First-principles data

r2SCAN+rVV10 run on Cs3BAs2 (space group C2/c), (100) surface finished: specific surface energy = 0.33 J/m²
B3LYP run on In2VO4(AsO4) (space group Amm2, No. 38) finished: calculated E_gap = 4.27 eV
DFT-r2SCAN run on Co18Pt6Cu3Si (space group P-3m1) finished: calculated E_gap = 0.00 eV
DFT-HSE06 run on corundum-type In2S3 finished: calculated E_gap = 1.48 eV; vs experimental value: In2S3 (β, I41/amd): band gap 2.0 eV (direct)
GW (G0W0 from r2SCAN) run on HoTaO4 (space group C2/c) (remark: 4f levels left out) finished: calculated E_gap = 6.38 eV
DFT-r2SCAN run on Tl2Ca4Te5(0001) surface (space group P-3m1, No. 164) finished: specific surface energy = 0.07 J/m²
DFT-r2SCAN run on Mg9NiAg6 (space group Pm-3m), (110) surface (remark: on the Mg5NiAg2 side of (110), next to Ni) finished: E_ads(dissociated H2, adjacent fragments, r2SCAN) = -1.19 eV
DFT-r2SCAN run on BeAl2SiN4 (space group Pna21, No. 33) finished: formation enthalpy = -1.49 eV/atom
learned potential, on a structure that it relaxed and DFT didn't run on NiP(001) surface (space group Pbca, No. 61), slab: large finished: E_ads(H) from an ML potential on its own relaxed geometry without DFT relaxation = -0.24 eV, E_ads(S) from an ML potential on its own relaxed geometry without DFT relaxation = -0.20 eV, E_ads(H) − E_ads(S) from an MLIP (MLIP-relaxed structure, no DFT relaxation) = -0.04 eV
DFT-r2SCAN run on Ca2ZrO4 (space group Pbca), (001) surface finished: molecular H2 adsorption energy (DFT, r2SCAN) = -0.15 eV
r2SCAN+rVV10 run on WO2(SO4) (space group P21/c, No. 14), (100) surface finished: ionization potential (semilocal DFT) = 9.62 eV, electron affinity (semilocal DFT) = 6.88 eV
r2SCAN+rVV10 run on TiSnF8 (space group Cmmm, No. 65) finished: net magnetic moment μ = 0.00 Bohr magnetons per atom
DFT-HSE06 run on Mg4ThN4 (space group I4/m, No. 87) finished: calculated direct band gap = 2.17 eV, calculated band gap with SOC = 1.89 eV
DFT-r2SCAN run on TaMn2Co3Sb3 (space group Imm2, No. 44) finished: net magnetic moment μ = 0.78 Bohr magnetons per atom
DFT-r2SCAN run on Ti10SiSb5 (space group I422, No. 97) (remark: the magnetic order is undecided) finished: max. atomic moment = 0.06 μB, saturation magnetic polarisation Js = 0.02 T, absolute DOS spin polarization at EF = 4 %, lowest energy among non-FM spin configurations, referenced to FM = 0.0 meV per magnetic atom
DFT-r2SCAN run on Sr4Ca2Mn2TiGe3O18 (space group P-3, No. 147) finished: formation enthalpy = -2.66 eV/atom
r2SCAN+rVV10 run on Ni11Ge3Se2 (space group I4/mmm, No. 139) finished: formation enthalpy = -0.30 eV/atom
DFT-HSE06 run on ordered BaGe1.5Si0.5 (space group Pnma, No. 62) finished: calculated E_gap = 1.06 eV
DFT-r2SCAN run on CsTh4Al3Si7 (space group P-6m2, No. 187) finished: net magnetic moment μ = 0.00 Bohr magnetons per atom
HSE06+D3 run on Y2Sn3S6 (space group C2/m, No. 12) finished: calculated direct band gap = 1.96 eV, calculated band gap with SOC = 1.77 eV, crystallographic density Dx = 4.48 g/cm3, energy above the lowest-energy combination of other phases = 110 meV atom⁻¹
r2SCANh run on Sr8Ag7Cu(AsO4)8 (space group C2, No. 5) finished: net magnetic moment μ = 0.00 Bohr magnetons per atom
DFT-r2SCAN run on NaLiCaMo6Se8 (space group P1, No. 1) finished: net magnetic moment μ = 0.00 Bohr magnetons per atom
DFT-HSE06 run on La2CBr2 (space group P-3m1, No. 164) finished: calculated direct band gap = 1.05 eV, calculated band gap with SOC = 1.02 eV
DFT-HSE06 run on SrAl2C2 (space group Amm2, No. 38) finished: calculated direct band gap = 2.00 eV, calculated band gap with SOC = 2.00 eV
DFT-r2SCAN run on G-type La2Si2O7 finished: volume per atom = 14.3 Å³ per atom; vs experimental value: La2Si2O7 (P-1): volume 13.17 Å³/atom (diffraction)
DFT-r2SCAN run on VW8O25 (space group P2) finished: crystallographic density Dx = 6.82 g/cm3, energy above the lowest-energy combination of other phases = 18 meV atom⁻¹, cohesive energy of the solid = 6.43 eV/atom, density of states at the Fermi energy = 0.12 per eV per atom
r2SCAN+rVV10 run on B2SO6 (space group C2/m), (001) surface finished: specific surface energy = 0.14 J/m²
DFT-r2SCAN run on BaCu2P4 (space group Fddd, No. 70) finished: crystallographic density Dx = 4.91 g/cm3, energy above the lowest-energy combination of other phases = -39 meV atom⁻¹, cohesive energy of the solid = 3.92 eV/atom, density of states at the Fermi energy = 0.11 per eV per atom
DFT-r2SCAN run on W2Pt2C (space group P63/mmc) finished: crystallographic density Dx = 18.91 g/cm3, energy above the lowest-energy combination of other phases = 95 meV atom⁻¹, cohesive energy of the solid = 7.17 eV/atom, density of states at the Fermi energy = 0.59 per eV per atom
r2SCAN+U run on Zn3OsW4O16 (space group P2/c, No. 13) finished: crystallographic density Dx = 8.69 g/cm3
r2SCAN+rVV10 run on MgZn2Cl6(010) surface (space group I212121, No. 24) finished: specific surface energy = 0.33 J/m²
r2SCAN+rVV10 run on Ba3Zr2S7 (space group Cmcm, No. 63) finished: volume per atom = 25.4 Å³ per atom; vs experimental value: Ba3Zr2S7 (I4/mmm): volume 26.55 Å³/atom (295 K, diffraction)